Crystal	Symmetry	System	Functional	Remark	Result	observed
YCo3O6	C2/m	at 300 K	r2SCAN+U	-	lattice thermal conductivity (κ_l) along [100] 46 W m-1 K-1; κ_L along b 36 W m-1 K-1; κ_L,c 19 W m-1 K-1	-
FeAs4	#12	at 300 kelvin	DFT-r2SCAN	-	lattice thermal conductivity (κ_l) along [100] 26 W m-1 K-1; κ_L along b 29 W m-1 K-1; κ_L,c 21 W m-1 K-1	-
Sr6Fe(CN2)2N3	#18	at 300 kelvin	DFT-r2SCAN	-	lattice component of thermal conductivity (κ_l) 1.6 W m-1 K-1; lattice contribution to thermal conductivity in the isotopically pure limit 1.6 W m-1 K-1; lattice thermal conductivity at a crystallite size of 100 nm 1.4 W m-1 K-1; lattice thermal diffusivity 0.87 mm²/s; C_V 1.88 MJ/(m³ K); specific-heat-weighted anharmonic phonon linewidth in percent of frequency 4.0	-
YbBi2O4Br	P4/mmm	at 600 K	DFT-r2SCAN	-	lattice component of thermal conductivity (κ_l) 3.3 W m-1 K-1; lattice contribution to thermal conductivity in the isotopically pure limit 3.4 W m-1 K-1; lattice thermal conductivity at a crystallite size of 100 nm 2.8 W m-1 K-1; lattice thermal diffusivity 1.4 mm²/s; C_V 2.32 MJ/(m³ K); specific-heat-weighted anharmonic phonon linewidth in percent of frequency 5.9	-
Ba2FeUO6	#225	at 600 kelvin	r2SCAN+U	-	lattice component of thermal conductivity (κ_l) 2.6 W m-1 K-1; lattice contribution to thermal conductivity in the isotopically pure limit 2.6 W m-1 K-1; lattice thermal conductivity at a crystallite size of 100 nm 2.4 W m-1 K-1; lattice thermal diffusivity 0.98 mm²/s; C_V 2.69 MJ/(m³ K); specific-heat-weighted anharmonic phonon linewidth in percent of frequency 6.0	-
AlGeSe3	#162	at 300 kelvin	r2SCAN+rVV10	-	lattice component of thermal conductivity (κ_l) 6.4 W m-1 K-1; lattice contribution to thermal conductivity in the isotopically pure limit 6.5 W m-1 K-1; lattice thermal conductivity at a crystallite size of 100 nm 3.7 W m-1 K-1; lattice thermal diffusivity 3.9 mm²/s; C_V 1.64 MJ/(m³ K); specific-heat-weighted anharmonic phonon linewidth in percent of frequency 2.1	-
CaHfWO6	#163	at 300 kelvin	DFT-r2SCAN	-	lattice component of thermal conductivity (κ_l) 4.4 W m-1 K-1; lattice contribution to thermal conductivity in the isotopically pure limit 4.4 W m-1 K-1; lattice thermal conductivity at a crystallite size of 100 nm 3.2 W m-1 K-1; lattice thermal diffusivity 1.9 mm²/s; C_V 2.34 MJ/(m³ K); specific-heat-weighted anharmonic phonon linewidth in percent of frequency 2.7	-
CaIn2TiO6	#146	at 600 kelvin	DFT-r2SCAN	-	lattice thermal conductivity (κ_l) along [100] 3.8 W m-1 K-1; κ_L along b 3.8 W m-1 K-1; κ_L,c 3.5 W m-1 K-1	-
YbBr2	#60	at 300 kelvin	r2SCAN+rVV10	-	lattice component of thermal conductivity (κ_l) 0.82 W m-1 K-1; lattice contribution to thermal conductivity in the isotopically pure limit 0.82 W m-1 K-1; lattice thermal conductivity at a crystallite size of 100 nm 0.66 W m-1 K-1; lattice thermal diffusivity 0.64 mm²/s; C_V 1.28 MJ/(m³ K); specific-heat-weighted anharmonic phonon linewidth in percent of frequency 3.9	-
Cd2GeSiP4	#82	at 600 kelvin	DFT-r2SCAN	-	lattice component of thermal conductivity (κ_l) 5.7 W m-1 K-1; lattice contribution to thermal conductivity in the isotopically pure limit 5.7 W m-1 K-1; lattice thermal conductivity at a crystallite size of 100 nm 2.2 W m-1 K-1; lattice thermal diffusivity 3.1 mm²/s; C_V 1.83 MJ/(m³ K); specific-heat-weighted anharmonic phonon linewidth in percent of frequency 2.1	-
SrMn(BO3)2	#148	at 300 kelvin	r2SCAN+U	-	lattice component of thermal conductivity (κ_l) 9.2 W m-1 K-1; lattice contribution to thermal conductivity in the isotopically pure limit 9.2 W m-1 K-1; lattice thermal conductivity at a crystallite size of 100 nm 6.0 W m-1 K-1; lattice thermal diffusivity 3.8 mm²/s; C_V 2.39 MJ/(m³ K); specific-heat-weighted anharmonic phonon linewidth in percent of frequency 1.2	-
PdGeSe3	#12	at 600 kelvin	r2SCAN+rVV10	-	lattice component of thermal conductivity (κ_l) 3.3 W m-1 K-1; lattice contribution to thermal conductivity in the isotopically pure limit 3.3 W m-1 K-1; lattice thermal conductivity at a crystallite size of 100 nm 2.6 W m-1 K-1; lattice thermal diffusivity 2.0 mm²/s; C_V 1.67 MJ/(m³ K); specific-heat-weighted anharmonic phonon linewidth in percent of frequency 2.2	-
LiCo5S8	F-43m	at 600 K	DFT-r2SCAN	metallic, and in good metals electrons carry most of the heat; the lattice part leaves out scattering by electrons, so may be too high	lattice component of thermal conductivity (κ_l) 8.7 W m-1 K-1; lattice contribution to thermal conductivity in the isotopically pure limit 8.8 W m-1 K-1; lattice thermal conductivity at a crystallite size of 100 nm 5.0 W m-1 K-1; lattice thermal diffusivity 3.4 mm²/s; C_V 2.59 MJ/(m³ K); specific-heat-weighted anharmonic phonon linewidth in percent of frequency 2.9	-
Gd3AlVS7	P63	at 300 K	DFT-r2SCAN	-	lattice thermal conductivity (κ_l) along [100] 1.5 W m-1 K-1; κ_L along b 1.5 W m-1 K-1; κ_L,c 2.8 W m-1 K-1	-
InAlO3	R-3	at 300 K	DFT-r2SCAN	-	lattice component of thermal conductivity (κ_l) 13 W m-1 K-1; lattice contribution to thermal conductivity in the isotopically pure limit 13 W m-1 K-1; lattice thermal conductivity at a crystallite size of 100 nm 7.0 W m-1 K-1; lattice thermal diffusivity 4.6 mm²/s; C_V 2.86 MJ/(m³ K); specific-heat-weighted anharmonic phonon linewidth in percent of frequency 1.4	-
GeP	R-3m	at 600 K	r2SCAN+rVV10	-	lattice thermal conductivity (κ_l) along [100] 29 W m-1 K-1; κ_L along b 29 W m-1 K-1; κ_L,c 3.9 W m-1 K-1	-
X2-Er2SiO5	-	at 300 kelvin	DFT-r2SCAN	-	lattice thermal conductivity (κ_l) along [100] 3.6 W m-1 K-1; κ_L along b 3.9 W m-1 K-1; κ_L,c 3.7 W m-1 K-1	thermal conductivity = 1.3 W/(m K) (polycrystal, 295 K, hot disk), thermal conductivity = 2.7 W/(m K) (polycrystal, 295 K, approximate measured value quoted from Tian 2016)
RbCr(SO4)2	#147	at 300 kelvin	r2SCAN+U	-	lattice thermal conductivity (κ_l) along [100] 3.0 W m-1 K-1; κ_L along b 3.0 W m-1 K-1; κ_L,c 0.94 W m-1 K-1	-
Mn2TiO6	#162	at 300 kelvin	r2SCAN+U	-	lattice thermal conductivity (κ_l) along [100] 16 W m-1 K-1; κ_L along b 16 W m-1 K-1; κ_L,c 14 W m-1 K-1	-
SiNF	Pmn21	at 300 K	r2SCAN+rVV10	-	lattice thermal conductivity (κ_l) along [100] 50 W m-1 K-1; κ_L along b 5.1 W m-1 K-1; κ_L,c 38 W m-1 K-1	-
CaMg2S3	#164	at 300 kelvin	DFT-r2SCAN	-	lattice component of thermal conductivity (κ_l) 8.5 W m-1 K-1; lattice contribution to thermal conductivity in the isotopically pure limit 8.8 W m-1 K-1; lattice thermal conductivity at a crystallite size of 100 nm 6.6 W m-1 K-1; lattice thermal diffusivity 4.3 mm²/s; C_V 1.95 MJ/(m³ K); specific-heat-weighted anharmonic phonon linewidth in percent of frequency 1.4	-
Fe3OF5	#12	at 600 kelvin	r2SCAN+U	-	lattice thermal conductivity (κ_l) along [100] 3.5 W m-1 K-1; κ_L along b 3.1 W m-1 K-1; κ_L,c 3.3 W m-1 K-1	-
Hf2ZrNi4As4	#6	at 600 kelvin	DFT-r2SCAN	metallic, and in good metals electrons carry most of the heat; the lattice part leaves out scattering by electrons, so may be too high	lattice thermal conductivity (κ_l) along [100] 1.6 W m-1 K-1; κ_L along b 2.6 W m-1 K-1; κ_L,c 2.2 W m-1 K-1	-
BiAlRhO6	#163	at 600 kelvin	DFT-r2SCAN	-	lattice component of thermal conductivity (κ_l) 5.4 W m-1 K-1; lattice contribution to thermal conductivity in the isotopically pure limit 5.4 W m-1 K-1; lattice thermal conductivity at a crystallite size of 100 nm 4.0 W m-1 K-1; lattice thermal diffusivity 1.6 mm²/s; C_V 3.47 MJ/(m³ K); specific-heat-weighted anharmonic phonon linewidth in percent of frequency 2.5	-
Ba3CaS4	Cmmm	at 300 K	r2SCAN+rVV10	-	lattice component of thermal conductivity (κ_l) 3.9 W m-1 K-1; lattice contribution to thermal conductivity in the isotopically pure limit 3.9 W m-1 K-1; lattice thermal conductivity at a crystallite size of 100 nm 2.2 W m-1 K-1; lattice thermal diffusivity 3.0 mm²/s; C_V 1.31 MJ/(m³ K); specific-heat-weighted anharmonic phonon linewidth in percent of frequency 3.2	-
Li2CdSiO4	#62	at 300 kelvin	DFT-r2SCAN	-	lattice thermal conductivity (κ_l) along [100] 4.2 W m-1 K-1; κ_L along b 8.3 W m-1 K-1; κ_L,c 6.2 W m-1 K-1	-
MnTiGeO6	#102	at 600 kelvin	r2SCAN+U	-	lattice thermal conductivity (κ_l) along [100] 7.7 W m-1 K-1; κ_L along b 7.7 W m-1 K-1; κ_L,c 9.8 W m-1 K-1	-
HfTiO4	#18	at 300 kelvin	DFT-r2SCAN	-	lattice component of thermal conductivity (κ_l) 4.9 W m-1 K-1; lattice contribution to thermal conductivity in the isotopically pure limit 4.9 W m-1 K-1; lattice thermal conductivity at a crystallite size of 100 nm 3.5 W m-1 K-1; lattice thermal diffusivity 1.8 mm²/s; C_V 2.79 MJ/(m³ K); specific-heat-weighted anharmonic phonon linewidth in percent of frequency 3.3	-
Li4Ba3As4	#71	at 300 kelvin	DFT-r2SCAN	-	lattice component of thermal conductivity (κ_l) 1.5 W m-1 K-1; lattice contribution to thermal conductivity in the isotopically pure limit 1.5 W m-1 K-1; lattice thermal conductivity at a crystallite size of 100 nm 1.2 W m-1 K-1; lattice thermal diffusivity 0.94 mm²/s; C_V 1.59 MJ/(m³ K); specific-heat-weighted anharmonic phonon linewidth in percent of frequency 3.0	-
La2O3	#167	at 600 kelvin	DFT-r2SCAN	-	lattice thermal conductivity (κ_l) along [100] 3.0 W m-1 K-1; κ_L along b 3.0 W m-1 K-1; κ_L,c 2.4 W m-1 K-1	-
Al2SeS2	#109	at 300 kelvin	r2SCAN+rVV10	-	lattice thermal conductivity (κ_l) along [100] 4.9 W m-1 K-1; κ_L along b 4.9 W m-1 K-1; κ_L,c 5.1 W m-1 K-1	-
SrY2Si3O10	#2	at 600 kelvin	DFT-r2SCAN	-	lattice thermal conductivity (κ_l) along [100] 2.0 W m-1 K-1; κ_L along b 1.7 W m-1 K-1; κ_L,c 1.9 W m-1 K-1	-